Calculated properties

When IrNiGaBi (Pmn21) is calculated with DFT (PBEsol), the ΔH_f is -0.1 eV per atom. We ran DFT (PBE) on the (010) ordered Si0.5Ge0.5 surface (Amm2) (5.9 Å film, hydrogen-capped) and found that its E_surf with the bulk solid and H2 molecules as reference states is 0.211 J m⁻². We ran r2SCAN meta-GGA on BaSrZr2O6 (I-42m) and found that its lattice parameter a is 5.850 Å and its unit-cell edge length c is 8.408 Å. When Cd3Zn2Se4Te (Cm) is calculated with PET-MAD-S 1.6 (machine-learned potential), the ΔH_f is -0.7 eV per atom. We ran DFT (PBE) on TiO2-II and found that its calculated lowest direct band-gap energy E_dir is 2.597 eV. Measurements on TiO2 (anatase, I41/amd) find a smallest direct gap of 3.98 eV (experiment quoted from earlier work). When the (11-20) ordered Si0.5Ge0.25Sn0.25 surface (P3m1) (8.2 Å film, hydrogen-capped) is calculated with DFT (PBE), the E_vac − E_VBM is 4.8 eV. We ran DFT (PBE) on a (100)-oriented film of WP (about 9 Å thick, with Sb for the outermost P) and found that its density of states N(E) averaged over approximately E_F ± 0.2 eV is 0.624 states/eV per atom. We ran MACE-MPA-0+D3(BJ) (machine-learned potential) on Y2Bi2Se3Te3 (Cm) and found that its lowest zone-centre optic mode frequency (negative when imaginary) is 36.12 cm-1. When NbP (I41md) is calculated with DFT (PBEsol), the lattice parameter a is 3.320 Å and the unit-cell edge length c is 11.29 Å. Measurements on it find a = 3.325, c = 11.38 Å (NbP type, room-temperature phase). When CaCl2 (Fm-3m) is calculated with HSE06@PBE, the calculated lowest direct band-gap energy E_dir is 6.434 eV. Experimentally, CaCl2 (Pnnm) has a band gap of 10.5 eV (single crystal, XPS and quantum yield). We ran DFT (PBE) on the (110) cubic InN surface (14.1 Å film) and found that its E_vac − E_VBM is 5.0 eV. We ran DFT (PBE) on a neutral Zn vacancy in MgZnF4 (Cmmm) (under -2% of biaxial strain in the (001) plane ({001} on the underlying tetragonal axes), 24-atom cell) and found that its average nearest-neighbor outward relaxation at the defect site is 0.122 Å and its displacement d_max of the most displaced host atom is 0.182 Å. When TiVWNbO8 (Pmmm) is calculated with DFT (PBEsol), the ΔH_f is -2.5 eV per atom. When the (001) B33 ZrNi surface (10.2 Å film) is calculated with DFT-LDA, the density of states N(E) averaged over approximately E_F ± 0.2 eV is 0.890 states/eV per atom. When ordered TiSe0.5S0.5 (P-6m2) is calculated with DFT (PBEsol), the ΔH_f is -1.4 eV per atom. We ran DFT (PBE) on Ti2NbVO8 (C222) and found that its density of states N(E) averaged over approximately E_F ± 0.4 eV is 0.380 states/eV per atom, its spin polarisation of the electronic states near the Fermi level is 78.06 % and its highest spin magnetic moment among all atomic sites is 1.240 Bohr magnetons. When the (100) CoFe surface (Cmmm) (5.6 Å film) is calculated with LDA (VWN) (remark: doubtful: it includes the strain energy of another functional's geometry), the E_surf is 3.2 J m⁻². When the (10-11) Fe2O3 surface (R-3c) (5.8 Å film) is calculated with r2SCAN meta-GGA (remark: doubtful), the WF is 5.2 eV. Measurements on Fe2O3 (γ, spinel type, Fd-3m) find a work function of 3.9 eV. When CoNiSi2 (Pmn21) is calculated with DFT-LDA, the density of states N(E) averaged over approximately E_F ± 0.2 eV is 0.317 states/eV per atom. We ran r2SCAN+rVV10 on a sheet of AgP2SbSe6 (C2) (2 layers) and found that its EA is 4.1 eV. When the (110) InSb-I surface (7.0 Å film) is calculated with PBE+D3, the calculated lowest direct band-gap energy E_dir is 0.780 eV. In experiments on bulk InSb (zinc blende, F-43m), the band gap is 0.23 eV (literature experimental data extrapolated to 0 K). When Ge7C (P-43m) is calculated with DFT (PBE), the density of states N(E) averaged over approximately E_F ± 0.4 eV is 0.123 states/eV per atom. We ran DFT-LDA on a neutral Al vacancy (next to 1 Al and 3 S) in Al2SeS (P-6m2) (32-atom cell) (remark: doubtful: the moment doesn't fit the electron count, so bands are partly filled on this k-mesh) and found that its total spin magnetic moment of the cell is 0.554 Bohr magnetons and its highest spin magnetic moment among all atomic sites is 0.031 Bohr magnetons. We ran DFT (PBEsol) on ordered Cs0.5Rb0.5O (Imm2) (remark: without LO-TO splitting) and found that its ω_max(Γ) is 833 cm-1.